We ran LDA on a sheet of InS (two layers, turned 180°, S over a hollow) and found that its theoretical band gap is 1.19 eV. When a free-standing 2D crystal of BeSiCS (two layers, parallel, S over Be) is calculated with HSE06@PBE, the theoretical band gap is 0.99 eV. We ran GGA-PBEsol on SnGeSe₂ (space group Cmc2₁, #36) (remark: doubtful: the gap is so narrow that the bands may be crossed or inverted) and found that its theoretical band gap is 0.05 eV. When Ga₂InN₃ (space group P3m1, #156) is calculated with GW (G₀W₀@PBEsol), the theoretical band gap is 1.08 eV. Measurements on CsCdBr3 (P63/mmc) find an optical gap of 4.1 eV (experimental value quoted from earlier work). When cubic CsCdBr₃ is calculated with PBEsol+D3(BJ), the theoretical band gap is 0.65 eV. When Ti2GaC MAX phase (space group P63/mmc) is calculated with GGA-PBE, the theoretical band gap is 0.00 eV. When WSSe (P3m1) is measured, the optical gap is 1.9 eV (film, 1 layer, 0 K, photoluminescence). When WSSe (space group P6̄m2, #187) is calculated with GFN1-xTB (tight binding), the theoretical band gap is 1.26 eV. When Fe₄MnPtPd₂ (space group Pmmm, #47) (1 + 1 superlattice) is calculated with GGA-PBEsol, the theoretical band gap is 0.00 eV. We ran GGA-PBE on Al₃Ga₃P₂As₄ (space group P4̄m2, #115) (1 + 1 superlattice) and found that its theoretical band gap is 1.16 eV. When WSTe (space group P6₃mc, #186) is calculated with HSE06@PBE, the theoretical band gap is 0.86 eV. When CsKPtC₂ (space group P2/m, #10) (1 + 1 superlattice) is calculated with HSE06@PBE, the theoretical band gap is 1.43 eV. When a sheet of Bi2Te3 (two layers, parallel, Te over a deeper Te) is calculated with PBE+D3(BJ), the theoretical band gap is 0.56 eV.